formula & space group & case & method & remark & result & experiment \\
\hline
wurtzite ZnS & - & - & DFT (PBEsol) & - & mean atomic volume 19.3 Å³ per atom & volume = 19.81 Å³/atom (diffraction) \\
Ga4TeSeS2 & P3m1 & - & PBE+D3(BJ) & - & mean NN distance 2.442 Å; lattice constant a 3.767 Å; unit-cell parameter c 15.82 Å; mean bond length between the Ga site and its 4 nearest neighbours 2.460 Å & - \\
BaMg$_{2}$P$_{2}$ & P$\bar{3}$m1 & biaxially strained by -1.2% in the (10$\bar{1}$0) plane & GW (G0W0 from LDA) & - & calculated band gap 1.88 eV & - \\
In2Ga5As7 & Cm & Cm order with 48% unlike pairs & DFT (PBE) & - & mean atomic volume 25.5 Å³ per atom & - \\
LaCu$_{4}$Al$_{8}$ & I4/mmm & - & PET-MAD-S 1.6 (machine-learned potential) & - & lowest optical phonon frequency at Γ (imaginary shown as negative) 92.83 cm-1 & - \\
KCuTiN2 & P-4m2 & +1% biaxial strain in the (001) plane & LDA (VWN) & - & harmonic average of the effective mass of holes over crystal directions 1.340 m₀ & - \\
In$_{2}$AlAs$_{3}$ & Imm2 & - & PET-OMat-S (machine-learned potential) & - & mean atomic volume 27.4 Å³ per atom & - \\
Gd2O3 & P-4m2 & - & PET-OMat-S (machine-learned potential) & - & elastic tensor component C$_{44}$ 27.47 GPa; Hill-averaged Poisson ratio 0.317; polycrystalline P-wave velocity 4.702 km s⁻¹; polycrystalline transverse sound velocity 2.435 km s⁻¹; elastic Debye temperature θ$_{D}$ 318.1 K & Gd2O3 (C2/m): Debye temperature = 362 K (polycrystal, from elastic constants, sonic resonance); Gd2O3 (cubic, Ia-3): Poisson's ratio = 0.276 (293 K) \\
ordered W$_{0.75}$Mo$_{0.25}$O$_{3}$ & Amm2 & -1% uniaxial deformation along [100] & DFT (PBEsol) & - & mean atomic volume 13.9 Å³ per atom & - \\
In$_{2}$GaTe$_{4}$ & P3m1 & - & vdW-DF-C09 & - & DOS within ~0.2 eV of E$_{F}$ 0.469 states/eV per atom & - \\
ordered Ta$_{0.5}$Nb$_{0.5}$P & Pmmn & - & SevenNet-l3i5 (machine-learned potential) & without LO-TO splitting & highest phonon wavenumber at q = 0 (without LO–TO splitting) 385 cm-1 & - \\
L10 NiFe & P4/mmm & - & PET-OMat-S (machine-learned potential) & - & B$_{0}$ 171 GPa & - \\
RuCoPtSi6 & P3m1 & +2.25% shear strain between [1-100] and [0001] & DFT-LDA & - & DOS within ~0.2 eV of E$_{F}$ 0.382 states/eV per atom & - \\
CoNi$_{2}$Cu & R3m & - & EAM (force field) & without LO-TO splitting & highest phonon wavenumber at q = 0 (without LO–TO splitting) 313 cm-1 & - \\
NbMoS4 & - & sheet & DFT (PBE) & doubtful: the gap is so narrow that the bands may be crossed or inverted & calculated direct band gap 0.210 eV & - \\
ZrCl$_{4}$ & P2/c & - & r²SCAN+D3(BJ) & - & theoretical density 2.837 g/cm³; lattice constant a 6.312 Å; cell length b 7.351 Å; unit-cell parameter c 6.220 Å; angle between the a and c axes of the conventional cell 109.1 °; mean bond length between the Zr site and its 6 nearest neighbours 2.498 Å & density = 2.8 g/cm³ (monoclinic), a = 6.361, b = 7.407, c = 6.256 Å (X-ray diffraction, on the paper's own axes) \\
anti-CdCl2-type Cs$_{2}$O & R$\bar{3}$m & biaxially strained by -1.5% in the (0001) plane & DFT (PBEsol) & - & lattice strain Δd/d$_{0}$ of the (0001) planes 1.638 % & - \\
ordered In$_{0.4}$Ga$_{0.4}$Al$_{0.2}$Sb & Imm2 & - & SevenNet-l3i5 (machine-learned potential) & - & formation energy from the elements -0.13 eV per atom & - \\
InGaAlN$_{3}$ & P3m1 & biaxially strained by +1.5% in the (11$\bar{2}$0) plane & DFT-LDA & - & calculated direct band gap 1.440 eV & - \\
KLaTi$_{2}$O$_{6}$ & P4/mmm & - & DFT (PBE) & - & mean atomic volume 12.2 Å³ per atom & - \\
ordered Ge$_{0.3}$Si$_{0.7}$ & Imm2 & - & PET-OMAD-S (machine-learned potential) & - & elastic Debye temperature θ$_{D}$ 454.3 K & - \\
GaAlTe$_{3}$ & Imma & - & DFT (PBEsol) & - & formation energy from the elements -0.15 eV per atom & - \\
ordered In$_{0.25}$Al$_{0.75}$P$_{0.5}$As$_{0.5}$ & Pmm2 & +1.6% [100] uniaxial strain, lateral dimensions fixed & HSE06@PBE & - & calculated band gap 1.92 eV & - \\
WMo$_{2}$VTe$_{8}$ & Pm & - & PBE+D3(BJ) & - & formation energy from the elements -0.24 eV per atom & - \\
CoAgAl2 & P4/mmm & - & DFT (PBEsol) & - & mean atomic volume 13.6 Å³ per atom & - \\
Ta$_{2}$O$_{5}$ & I4/mmm & - & HSE06@PBE & - & calculated direct band gap 3.460 eV & Ta2O5 (Amm2): band gap = 4.0 eV (powder, diffuse reflectance) \\
FeMoSi$_{2}$ & P2$_{1}$ & biaxially strained by -1% in the (001) plane & DFT (PBEsol) & - & longest Mo bond length in the first coordination shell 2.925 Å; lattice strain Δd/d$_{0}$ of the (001) planes 1.103 % & - \\
ordered Sc$_{0.5}$In$_{0.5}$N & R$\bar{3}$m & biaxially strained by -3.6% in the (0001) plane & optB88-vdW & - & strain energy 45.67 meV atom⁻¹; average in-plane stress (σ$_{xx}$ + σ$_{yy}$)/2 (tensile > 0) -17.41 GPa & - \\
ScB$_{7}$N$_{8}$ & Cm & +3% uniaxial deformation along [010] & PBE+D3(BJ) & - & conduction-band effective mass 1.11 m₀ & - \\
WO$_{2}$Cl & P4/mmm & biaxially strained by -0.8% in the (001) plane & DFT (r2SCAN) & - & DOS within ~0.2 eV of E$_{F}$ 0.324 states/eV per atom; average electron speed at the Fermi level 6.449 10⁵ m/s & - \\
Ca$_{2}$FeSbO$_{6}$ & P2$_{1}$/m & biaxially strained by +4.5% in the (100) plane & optB88-vdW & not the ground state & largest local spin magnetic moment μ$_{spin}$ 3.843 μ_B & - \\
Ga4As & P-43m & - & rev-vdW-DF2 & - & DOS within ~0.2 eV of E$_{F}$ 0.383 states/eV per atom & - \\